DFT results

When a sheet of rhombohedral BiI3 (R-3) (1 layer) is calculated with DFT-LDA, the electron affinity χ is 4.23 eV.
We ran DFT (PBEsol) on EuGaAl2As (P3m1, no. 156) and found that its softest optical mode frequency at q = 0 (negative if unstable) is 84.31 cm^-1.
When In4Al2B2Sb3As5 (Amm2) is calculated with HSE06 hybrid DFT (remark: doubtful: it includes the strain energy of another functional's geometry), the ΔE_mix vs. Pmm2 In2AlBSb4 and Pmm2 In2AlBAs4 is 2.067 meV atom⁻¹.
We ran r2SCAN meta-GGA on the As_Ge defect in Ge3C5 (P-43m, no. 215) (1-in-24 replacement) and found that its calculated largest gap near EF is 1.257 eV and its calculated energy of the lowest unoccupied state relative to the highest occupied state is 0.000 eV.
When the Cl_O defect (site 3 of 3) in tantala (Pmmn, no. 59) (Cl doping level: 10%) is calculated with r2SCAN meta-GGA (remark: doubtful: the moment doesn't fit the electron count, so bands are partly filled on this k-mesh), the net spin magnetisation per cell is 0.621 μB and the maximum site-projected spin moment is 0.241 μB.
We ran EAM (force field) on Cu4Al3(11-20) surface (R-3m, no. 166) (slab thickness = 5.4 Å) and found that its E_surf is 1.37 J/m2.
We ran SevenNet-0 (machine-learned potential) on Al3Ga3As4Sb2 (Cm, no. 8) and found that its mean atomic volume is 25.6 Å3/atom.
As measured, LiH2OCl (Cmcm) has a formation enthalpy of -712.5 kJ/mol (powder, 298.15 K, National Bureau of Standards evaluation of thermochemical measurements). We ran r2SCAN meta-GGA on LiH2OCl (Cmcm) and found that its ΔEf is -1.48 eV/atom.